Crystal, Space group, experiment, Method, Remark, Result
TaWCo9Cu, R3m, -, DFT-PBEsol, -, polycrystalline shear wave velocity 3.058 km s⁻¹; Debye temperature Θ_D from the average sound velocity 454.6 K
HfCr2TiN2, "Pm, No. 6", -, DFT-PBEsol, -, formation energy -0.95 eV per atom
Ca3MgZn3, "Imm2, No. 44", -, PET-OMAD-S (machine-learned potential), -, B_0 32 GPa
AlInTa2O8, "Cm, No. 8", -, DFT-PBEsol, -, formation energy -2.67 eV per atom
NbPd, "P4/mmm, No. 123", -, DFT-r2SCAN, doubtful: two programs disagree under PBEsol, average DOS within approximately ±0.2 eV of the Fermi level 0.750 states/eV per atom; average band velocity magnitude at E_F 5.353 10⁵ m/s
TiSn2S2Te2Se2, "C2/m, No. 12", -, r2SCAN+D3(BJ), -, cell length a 14.24 Å; b-axis length 3.701 Å; lattice constant c 9.482 Å; ρ 5.297 g/cc; mean nearest-neighbor separation 2.619 Å; lattice angle β of the conventional cell 106.9 °
A15 elemental iron, -, "Fe (Im-3m): volume = 11.70 Å³/atom (8 K, diffraction)", DFT-HSE06, -, average volume per atom 12.7 Å^3/atom
Al2B4SbPAs4, Cm, -, DFT-r2SCAN, doubtful, conduction-band effective mass 0.32 m_0